First-principles data

compound	space group	system	method	remark	result	experiment
cubic ZrPbO₃	-	-	DFT-PBEsol	-	calculated band gap 2.34 eV	-
hexagonal Ni₉Fe₄Nd₃B₂	No. 191	-	DFT-PBE	-	a 5.093 Å; cell parameter along the c axis 10.89 Å	-
orthorhombic Se	No. 26	pressure: 1.5 GPa	MACE-MPA-0 (machine-learned potential)	doubtful: it includes the strain energy of another functional's geometry	enthalpy relative to the P3121 phase 33.47 meV atom⁻¹	-
orthorhombic AgCdPO₄	No. 63	-	MACE-MPA-0+D3(BJ) (machine-learned potential)	-	average volume per atom 12.7 Å³ per atom	-
tetragonal Ti₂ZrHfO₈	No. 119	-	DFT-r2SCAN	-	directional harmonic mean hole mass ⟨1/m_h*⟩⁻¹ 3.485 mₑ	-
trigonal MoNb₅C₃P₃	No. 156	-	DFT-r2SCAN	-	theoretical density 7.106 g cm⁻³; mean nearest-neighbour distance 2.302 Å; a 3.173 Å; cell parameter along the c axis 18.47 Å; mean P-site bond distance (CN = 6) 2.579 Å	-
spinel CdIn2O4	Fd-3m	+2.4% biaxial strain in the (001) plane	DFT-PBE	-	half-trace of the in-plane stress tensor (compression negative) 3.058 GPa	-
hexagonal WAsI	No. 187	pressure: 2 GPa	SCAN	-	D(E_F) 0.762 states/eV per atom	-
monoclinic BaO₆BrCl	No. 9	-	PBE+D3	-	calculated smallest direct gap 3.988 eV	-
orthorhombic NbLiSO	No. 44	-	DFT-PBE	-	E − E(Pmm2 ordering) -92.00 meV atom⁻¹	-
TiO₂-II	No. 60	(010) in-plane biaxial strain of -1%	DFT-PBEsol	-	average volume per atom 10.1 Å³ per atom	unstrained TiO2 (P42/mnm): volume = 10.40 Å³/atom (diffraction)
trigonal YScO₃	No. 156	-	MS2	-	E_f -3.66 eV atom⁻¹	-
β-V₂N	No. 162	-	DFT-PBEsol	-	average volume per atom 10.3 Å³ per atom	-
tetragonal Cu₂Rh	No. 139	lattice fixed to that of CoCu₂	revPBE	-	average DOS within approximately ±0.2 eV of the Fermi level 0.873 states/eV per atom; average Fermi velocity 3.677 10⁵ m/s	-
hexagonal CdNi	No. 187	-	DFT (LDA)	doubtful	theoretical density 9.919 g cm⁻³; mean nearest-neighbour distance 2.650 Å; mean Cd-site bond distance (CN = 12) 2.730 Å	-
hexagonal CuPt	No. 194	-	DFT-PBEsol	-	average DOS within approximately ±0.2 eV of the Fermi level 0.420 states/eV per atom; average Fermi velocity 7.242 10⁵ m/s	-
orthorhombic SnCsClI₂	No. 47	-	PET-MAD-S 1.6 (machine-learned potential)	-	Voigt–Reuss–Hill shear modulus 7.58 GPa; VRH-averaged elastic modulus E 19.92 GPa; ν_H 0.313; polycrystalline P-wave velocity 2.561 km s⁻¹; shear sound speed (polycrystalline) 1.336 km s⁻¹; Debye temperature from elastic constants 127.8 K	-
ZrTiSe₄	-	nanosheet, lattice fixed to that of HfZrSe₄	DFT-PBEsol	-	mean nearest-neighbour distance 2.596 Å; distance between the outermost atomic planes 3.070 Å; mean Ti-site bond distance (CN = 6) 2.582 Å	-
Ga6PAs2Sb3	P3m1	-	DFT-r2SCAN	-	Voigt–Reuss–Hill shear modulus 38.76 GPa; VRH-averaged elastic modulus E 96.01 GPa; c11 117.3 GPa; c12 37.27 GPa; c13 28.07 GPa; c33 129.5 GPa	-
tetragonal ZrHfN₂	No. 123	(001) in-plane biaxial strain of +2.4%	MACE-MPA-0 (machine-learned potential)	-	strain energy per atom 21.34 meV atom⁻¹; half-trace of the in-plane stress tensor (compression negative) 11.25 GPa	-
Sn₂VS₆	-	nanosheet, -1% in-plane biaxial strain	DFT-PBEsol	doubtful	average DOS within approximately ±0.2 eV of the Fermi level 0.431 states/eV per atom; strain energy per atom 2.203 meV atom⁻¹; average in-plane stress (tensile positive) -0.930 N/m	-
monoclinic AlGaIn₂O₆	No. 8	-	SevenNet-0 (machine-learned potential)	-	average volume per atom 12.3 Å³ per atom	-
In2WO6	P42/mnm	-	DFT-PBE	-	lowest q = 0 optical phonon frequency ν_opt (minus sign if imaginary) 58.90 1/cm	-
tetragonal GeAlAsSe	No. 123	-	DFT-PBE	-	theoretical density 5.170 g cm⁻³; mean nearest-neighbour distance 2.713 Å; a 3.873 Å; cell parameter along the c axis 5.427 Å; mean Ge-site bond distance (CN = 6) 2.730 Å	-
rhombohedral SnZn₂SiO₆	No. 146	-	PBE0@PBE	-	calculated band gap 4.35 eV	-
rhombohedral TiLi₈O₆	No. 148	-	DFT-PBEsol	-	directional harmonic mean hole mass ⟨1/m_h*⟩⁻¹ 1.161 mₑ	-
rock-salt TiN	-	-0.8% [001] uniaxial strain	DFT-PBEsol	-	theoretical density 5.553 g cm⁻³; mean nearest-neighbour distance 2.086 Å; minimum first-shell distance around Ti 2.086 Å; longest Ti–neighbour distance in the first coordination sphere 2.106 Å; average transverse strain 0.124 %	unstrained TiN (Fm-3m): density = 5.43 g/cm³ (theoretical (fully dense) value)
cubic Ti₂SrBaO₆	No. 225	-3% [111] uniaxial strain	DFT-PBEsol	without LO-TO splitting	maximum zone-center phonon frequency (no LO-TO splitting) 807 1/cm	-
tetragonal Os₂ThSi₂	No. 139	+3% [001] uniaxial strain	optB88-vdW	-	average DOS within approximately ±0.2 eV of the Fermi level 0.559 states/eV per atom	-
rhombohedral NbSi₄C₅	No. 160	-	GFN1-xTB (tight binding)	-	average volume per atom 11.8 Å³ per atom	-
cubic LuMg₃	No. 221	-	DFT (LDA)	-	average DOS within approximately ±0.2 eV of the Fermi level 0.798 states/eV per atom; average Fermi velocity 5.269 10⁵ m/s	-
cubic ScBaLiTeO₆	No. 216	-	DFT-PBE	without LO-TO splitting	maximum zone-center phonon frequency (no LO-TO splitting) 725 1/cm	-